1. ordered Zr0.2Ti0.8N (No. 12): PBE volume 10.1 Å³ per atom
2. BLiO2 (No. 39): r²SCAN volume 9.5 Å³ per atom [experiment: BLiO2 (P21/c): volume 9.26 Å³/atom (diffraction)]